monoclinic K₂CdPdO₄ [#10] by r2SCAN meta-GGA -> number of electrons in occupied 3p states per K atom 5.9, K 3p-band center vs. VBM (occupied states) -13.71 eV, number of electrons in occupied 4d states per Cd atom 9.9, Cd 4d-band center vs. VBM (occupied states) -7.13 eV, number of electrons in occupied 4d states per Pd atom 7.9, Pd 4d-band center vs. VBM (occupied states) -4.25 eV
LaAgZn2 [Cmcm] by r2SCAN meta-GGA -> interband ε2 at 0.5 eV 89, interband ε2 at 0.75 eV 56, interband ε2 at 1 eV 42, interband ε2 at 1.25 eV 27, interband ε2 at 1.5 eV 22, interband ε2 at 2 eV 21
Ag3NbO4 [C2/c] by r2SCAN meta-GGA -> B/G 4.54, P-wave velocity VP 3.44 km/s, speed of sound (transverse waves) 1.42 km/s, mean sound velocity vm 1.60 km/s, ΘD 192 K, minimum lattice thermal conductivity κ_min 0.56 W/mK
rhombohedral SrLa₂Rh [#160] by r2SCAN meta-GGA -> D(EF) 0.56 per eV per atom
monoclinic Al(TeO₃)F [#14] by GW (G₀W₀@r²SCAN) -> calculated band gap Eg 6.52 eV
orthorhombic Ag₃Ga₅ [#44] by r2SCAN meta-GGA -> mean atomic volume 17.8 Å³ per atom
Ba3SrRe2N6 [P-3m1] by r2SCAN meta-GGA -> electron DOS effective mass 6.6 m_0, CB effective density of states at 300 K 4.2e+20 cm^-3, energy offset of the second conduction band from the first 0.00 eV, mh* 1.8 m_0, effective hole mass for density of states calculations 2.0 m_0, Nv at 300 K 7.1e+19 cm^-3
orthorhombic CeIrIn₂ [#63] by r2SCAN meta-GGA -> average partial charge on cerium by Bader partitioning 1.42 e, average partial charge on iridium by Bader partitioning -1.57 e, average partial charge on indium by Bader partitioning 0.08 e
celestine (SrSO₄) [#62] by r2SCAN meta-GGA -> number of electrons in occupied 3p states per S atom 1.2, S 3p-band center vs. VBM (occupied states) -5.90 eV, number of electrons in occupied 2p states per O atom 4.9, O 2p-band center vs. VBM (occupied states) -2.63 eV
orthorhombic Sm₃Ir₂Si₂ [#63] by r2SCAN meta-GGA -> G-modulus 55.0 GPa, Young's modulus 143 GPa, Poisson coefficient 0.30, ρ 10.2 g/cm^3, bulk modulus B 117 GPa, elastic anisotropy index Aᵁ 0.14
monoclinic C₁₂H₁₄CaN₄O₈ [#15] by r²SCAN+rVV10 -> VB1–VB2 splitting 0.00 eV
hexagonal LaCuGe [#194] by r2SCAN meta-GGA (remark: metallic, and in good metals electrons carry most of the heat) -> B/G 1.71, P-wave velocity VP 4.63 km/s, speed of sound (transverse waves) 2.65 km/s, mean sound velocity vm 2.95 km/s, ΘD 313 K, minimum lattice thermal conductivity κ_min 0.70 W/mK [observed: LaCuGe (alloy, P6/mmm): Debye temperature = 231 K (calorimetric, heat capacity below 10 K)]